| Crystal | Symmetry | System | Method | Remark | E_f [eV atom⁻¹] | expt. |
|---|---|---|---|---|---|---|
| fluorite-type AuGa2 | - | - | r2SCAN | doubtful: it includes the strain energy of another functional's geometry | -0.23 | - |
| BiSbSeTe2 | R3m, rhombohedral | - | revPBE+D3(BJ) | doubtful: it includes the strain energy of another functional's geometry | -0.24 | - |
| AgCrSeTe | R3m | - | PET-OMat-S (machine-learned potential) | - | -0.24 | - |
| Hf4Ti2SiGeO16 | Pmmm, orthorhombic | - | MACE-MPA-0 (machine-learned potential) | - | -3.14 | - |
| B4N3P | R-3m | - | PBE+D3 | doubtful: it includes the strain energy of another functional's geometry | -0.75 | - |
| Li2TiSiO5 | P4/nmm | - | MACE-MPA-0 (machine-learned potential) | - | -2.86 | - |
| In4Ga2P3As3 | P3m1, trigonal | - | PBEsol+D3 | - | -0.23 | - |
| YTaBr8 | P2 | - | LDA | doubtful: it includes the strain energy of another functional's geometry | -1.57 | - |
| Ti2WMoSe4Te3S | Pm, monoclinic | - | SCAN | doubtful: it includes the strain energy of another functional's geometry | -0.64 | - |
| W2SeTe3 | Pm, monoclinic | atomically thin sheet, 1 monolayer | MACE-MPA-0 (machine-learned potential) | doubtful: it includes the strain energy of another functional's geometry | -0.20 | - |
| CoNiGeSi | Pmn2_1, orthorhombic | - | PBE | - | -0.39 | - |
| maslovite (PtBiTe) | - | - | PET-MAD-S 1.6 (machine-learned potential) | - | -0.38 | - |
| In4AsP3 | P-43m, cubic | - | PET-OMat-S (machine-learned potential) | - | -0.23 | - |
| HfNb2Zr3C3N3 | P31m, trigonal | - | SevenNet-l3i5 (machine-learned potential) | - | -1.13 | - |
| Ca3As2O8 | R-3m | - | PBE+D3(BJ) | - | -2.33 | Ca3As2O8 (R3c): formation enthalpy = -3330.5 kJ/mol, or -2.6553 eV/atom (298 K) |
| scotlandite (PbSO3) | - | - | PBEsol | - | -1.36 | PbSO3 (phase not stated): formation enthalpy = -669.9 kJ/mol (298 K) |
| TiO2 | P3_221, trigonal | - | PBE | - | -3.02 | TiO2 (TiO2 type): formation enthalpy = -945 kJ/mol, or -3.26 eV/atom |
| InGa4P2Sb3 | Imm2, orthorhombic | - | r2SCAN | - | -0.27 | - |
| B2 RuTi | Pm-3m, cubic | - | SevenNet-0 (machine-learned potential) | - | -0.79 | formation enthalpy = -154 kJ/mol (calorimetry) |
| LuZrPt2Au2 | Cm, monoclinic | - | PBE | - | -0.92 | - |
| SiC | P-6m2, hexagonal | - | rev-vdW-DF2 | - | 0.24 | SiC (F-43m): formation enthalpy = -73.1 kJ/mol (give or take 0.033, at 298 K) |
| LiBiO3 | R-3c, rhombohedral | - | SevenNet-0+D3(BJ) (machine-learned potential) | - | -1.30 | - |
| Ni3Sn | Pmmn | - | PBEsol | - | -0.22 | Ni3Sn (P63/mmc): formation enthalpy = -97.3 kJ/mol, or -0.252 eV/atom (298 K) |
| AlRhTa2O8 | Imm2 | - | PBEsol | - | -2.51 | - |
| Sb4SeTe5 | C2/m, monoclinic | - | r2SCAN+D3(BJ) | - | -0.16 | - |
| Ni4FeRu3 | R-3m, rhombohedral | - | PW91 | doubtful: it includes the strain energy of another functional's geometry | 0.13 | - |
| Na2Sb2Te3Se | Pm | - | MACE-MPA-0+D3(BJ) (machine-learned potential) | - | -0.52 | - |
| Al2O3 | Pnnm, orthorhombic | - | PBEsol | doubtful: it includes the strain energy of another functional's geometry | -2.94 | Al2O3 (phase not stated): formation enthalpy = -1669.8 kJ/mol (298 K) |
| Co4HfZrSi2Ge2 | Amm2, orthorhombic | - | MACE-MPA-0 (machine-learned potential) | - | -0.62 | - |
| orthorhombic IrSi | - | - | PBEsol | - | -0.73 | formation enthalpy = -0.6675 eV/atom (powder, high-temperature direct synthesis calorimetry) |
| Co2B | I4/mcm, tetragonal | - | LDA | doubtful: it includes the strain energy of another functional's geometry | -0.33 | - |
| Ga2AlAs2Sb | P3m1, trigonal | - | MACE-MPA-0 (machine-learned potential) | - | -0.29 | - |